DFT results

Formula & Symmetry & measured & Theory & Volume [Å^3/atom] \\
\hline
MnSiN2 & Pna21 & volume = 10.83 Å³/atom (diffraction) & GGA-PBE & 10.7 \\